ScAl<sub>5</sub>N<sub>6</sub> (P3m1, #156) / HSE06 hybrid DFT / computed smallest direct gap: 4.320 eV
Ta<sub>2</sub>NbAsP<sub>2</sub> (Amm2, #38) / r2SCAN meta-GGA (remark: doubtful) / electron-phonon coupling constant λ: 0.083 / electrons' mean free path at 300 K: 23.44 nm
Cd3Hg2Se5 (R3m) / r2SCAN meta-GGA / formation energy: -0.56 eV per atom
Co<sub>2</sub>N (dicobalt nitride) (Pnnm, #58), +3.6% [010]/[100] shear strain / DFT (PBEsol) / density of states within about 0.2 eV of the Fermi level: 0.877 states/eV per atom / energy relative to the unstrained cell: 5.758 meV/atom / shear stress: 5.824 GPa
KTlAu4Nb2S8 (Pm) / r2SCAN meta-GGA (remark: doubtful) / mean electron effective mass: 0.91 electron masses
zircon-type lutetium orthovanadate (I4<sub>1</sub>/amd, #141) / DFT (PBEsol) (remark: without LO-TO splitting) / highest zone-center phonon frequency: 908 cm⁻¹ [observed: highest zone-centre phonon 899 cm⁻¹ (Raman)]
TaNb (Fd-3m) / BEEF-vdW / lowest optical phonon at the zone centre (negative if imaginary): 140.3 cm⁻¹
TiTa2C2 (Immm) / r²SCAN+SOC / volume: 12.7 Å³ per atom
Ta3Nb4 (I4/mmm), +1.5% biaxial strain in the (110) plane, other dimensions held / r2SCAN meta-GGA (remark: without LO-TO splitting) / highest zone-center phonon frequency: 192 cm⁻¹
B3 beryllium sulfide, -2% uniaxial strain parallel to [110] / HSE06 hybrid DFT / computed smallest direct gap: 6.688 eV
Ba2CaTe3 (P-3m1) / DFT (PBEsol) / computed band gap: 1.32 eV
HfPtSe<sub>3</sub>Te (P3m1, #156), (0001) plane strained biaxially by +1.5%, remaining dimensions unchanged / r²SCAN+D3(BJ) (remark: without LO-TO splitting) / highest zone-center phonon frequency: 212 cm⁻¹
CsRbCa<sub>2</sub>Sb<sub>2</sub> (P4mm, #99) / v2-sregTM (remark: doubtful) / hole mass (harmonic mean over directions): 2.699 m_e
GaAlP<sub>2</sub> (R-3m, #166) / DFT (PBEsol) / lowest optical phonon at the zone centre (negative if imaginary): 57.26 cm⁻¹
Sn<sub>4</sub>PbGeS<sub>2</sub>Te<sub>4</sub> (Cm, #8) / HSE06 hybrid DFT / computed band gap: 0.35 eV
MgCaTe<sub>2</sub> (P4/mmm, #123) / HSE06 hybrid DFT / formation energy: -1.35 eV per atom